Simulation summary

r²SCAN predicts that Ti₄O₅ in I4/m (+3% uniaxial deformation along [001]) has a near-Fermi-level density of states (DOS, window half-width ≈ 0.2 eV) of 0.392 states/eV per atom, a strain energy E_s of 11.61 meV per atom and a tension-positive uniaxial stress of 12.00 GPa.
AM05 predicts that BaAgGa₃ in I4mm has a near-Fermi-level density of states (DOS, window half-width ≈ 0.2 eV) of 0.416 states/eV per atom.
LDA (VWN) gives Fe₃Co₄Ge in P4/mmm a near-Fermi-level density of states (DOS, window half-width ≈ 0.2 eV) of 0.914 states/eV per atom, a spin polarisation in the vicinity of the Fermi level of -57.05 % and a maximum spin magnetic moment on a single atom of 2.714 Bohr magnetons.
PBEsol gives CoPd₃Ni₄ in I4/mmm a near-Fermi-level density of states (DOS, window half-width ≈ 0.2 eV) of 1.375 states/eV per atom, a spin polarisation in the vicinity of the Fermi level of -73.86 %, a maximum spin magnetic moment on a single atom of 1.903 Bohr magnetons, a magnetocrystalline anisotropy per atom (positive favours an easy axis over an easy plane) of 0.013 meV per atom, a K_MCA (> 0 for an easy axis) of 0.174 MJ/m³ and a M_orb for the most magnetic atomic species of 0.099 Bohr magnetons.
PBEsol+SOC gives ZrCo5 in F-43m a near-Fermi-level density of states (DOS, window half-width ≈ 0.2 eV) of 1.315 states/eV per atom, a maximum spin magnetic moment on a single atom of 1.657 Bohr magnetons and a largest absolute orbital contribution to an atom's magnetic moment of 0.094 Bohr magnetons.
r²SCAN gives TiFeO3 in R-3c (remark: not the ground state) a near-Fermi-level density of states (DOS, window half-width ≈ 0.2 eV) of 0.064 states/eV per atom, a spin polarisation in the vicinity of the Fermi level of -96.08 % and a maximum spin magnetic moment on a single atom of 3.735 Bohr magnetons. In the lab, TiFeO3 (R-3) shows an ordered moment of 4 μB (for Fe, approximate, neutron diffraction).
r²SCAN predicts that Mn₂Fe₃Pt₂Co in Pmm2 (remark: doubtful: it relaxed to a cell whose proportions differ from the given one's by over 8%) has a near-Fermi-level density of states (DOS, window half-width ≈ 0.2 eV) of 0.406 states/eV per atom, a spin polarisation in the vicinity of the Fermi level of -28.88 % and a maximum spin magnetic moment on a single atom of 3.854 Bohr magnetons.
r²SCAN predicts that ErTiSi in P4/nmm (+2.4% (110) biaxial strain) (remark: doubtful: the cell isn't fully relaxed) has a near-Fermi-level density of states (DOS, window half-width ≈ 0.2 eV) of 1.478 states/eV per atom, a spin polarisation in the vicinity of the Fermi level of -52.12 %, a maximum spin magnetic moment on a single atom of 2.998 Bohr magnetons, a strain energy E_s of -109.7 meV per atom and a mean in-plane stress (negative in compression) of 5.184 GPa. Experimentally, ErTiSi (P4/nmm) has an ordered moment of 8.4 μB (for Er, give or take 0.5, at 2 K, by neutron diffraction, on a powder).
PBEsol gives InHfTi₂N₄ in P2/m a near-Fermi-level density of states (DOS, window half-width ≈ 0.2 eV) of 0.461 states/eV per atom.
optB86b-vdW predicts that CuPTe₃ in Cmc2₁ has a near-Fermi-level density of states (DOS, window half-width ≈ 0.2 eV) of 0.172 states/eV per atom.
MVS gives Ni3Sb4 in C2/m (at 2.5 GPa) a near-Fermi-level density of states (DOS, window half-width ≈ 0.2 eV) of 0.469 states/eV per atom.
SCC-DFTB (tight binding) predicts that Ag in Im3̄m (+3.6% uniaxial deformation along [001]) has a near-Fermi-level density of states (DOS, window half-width ≈ 0.2 eV) of 0.346 states/eV per atom, an average band velocity magnitude at E_F of 11.55 10⁵ m/s, a strain energy E_s of -2.604 meV per atom and a tension-positive uniaxial stress of -0.393 GPa.